Ni2AuGa (space group P4/mmm), +1.2% biaxial strain in the (001) plane
functional: HSE12s
remark: without LO-TO splitting
highest optical phonon frequency at Γ: 237 1/cm

Hf2Si (space group I4/mcm), +2% uniaxial strain along [110], other dimensions held
functional: DFT-r2SCAN
remark: without LO-TO splitting
highest optical phonon frequency at Γ: 341 1/cm

cubic SeF₆ (space group Im3̄m, #229), at 8 gigapascals
functional: DFT (LDA)
remark: without LO-TO splitting
highest optical phonon frequency at Γ: 769 1/cm

orthorhombic ZnPt₂Rh (space group Cmmm, #65), biaxially strained by -3% in the (001) plane
functional: DFT-HSE06
remark: without LO-TO splitting
highest optical phonon frequency at Γ: 251 1/cm

trigonal Sn₂GeSi₉ (space group P3m1, #156), [0001] axis strained by +2.4%, remaining dimensions unchanged
functional: DFT-r2SCAN
remark: without LO-TO splitting
highest optical phonon frequency at Γ: 465 1/cm

tetragonal VTlK₂Se₄ (space group I4̄2m, #121)
functional: DFT-r2SCAN
remark: without LO-TO splitting
highest optical phonon frequency at Γ: 374 1/cm

tetragonal BeCaF₄ (space group I4₁/a, #88), applied [110]–[001] shear of +1.8%
functional: DFT-PBEsol
remark: without LO-TO splitting
highest optical phonon frequency at Γ: 769 1/cm

tetragonal In₂ZnGeN₄ (space group I4̄2m, #121)
functional: DFT-r2SCAN
remark: without LO-TO splitting
highest optical phonon frequency at Γ: 698 1/cm

orthorhombic AlAgS₂ (space group Pna2₁, #33), at 6 gigapascals
functional: DFT-PBEsol
remark: without LO-TO splitting
highest optical phonon frequency at Γ: 494 1/cm

alpha-quartz SiO₂
functional: DFT-r2SCAN
remark: without LO-TO splitting
highest optical phonon frequency at Γ: 1163 1/cm
measured: highest zone-centre phonon 1157 cm⁻¹ (1.5 K, infrared reflectivity fit)

rhombohedral TaBS (space group R3̄m, #166), at the lattice parameters of TaBSe
functional: r2SCAN+D3(BJ)
remark: without LO-TO splitting
highest optical phonon frequency at Γ: 652 1/cm

monoclinic AuAg₂RbS₂ (space group C2/m, #12)
functional: DFT-r2SCAN
remark: without LO-TO splitting
highest optical phonon frequency at Γ: 347 1/cm

rhombohedral ordered HgSe₀.₄Te₀.₆ (space group R3m, #160), under uniaxial strain of +1.5% in the [11̄00] direction
functional: DFT-r2SCAN
remark: without LO-TO splitting
highest optical phonon frequency at Γ: 165 1/cm

cubic PdZnSc₂ (space group Fm3̄m, #225)
functional: DFT-HSE06
remark: without LO-TO splitting
highest optical phonon frequency at Γ: 233 1/cm

tetragonal ZnLi₂GeS₄ (space group I4̄2m, #121), at the lattice parameters of Li₂ZnGeSe₄
functional: DFT-r2SCAN
remark: without LO-TO splitting
highest optical phonon frequency at Γ: 345 1/cm

CsKPdO2 (space group C2/m)
functional: DFT-r2SCAN
remark: without LO-TO splitting
highest optical phonon frequency at Γ: 511 1/cm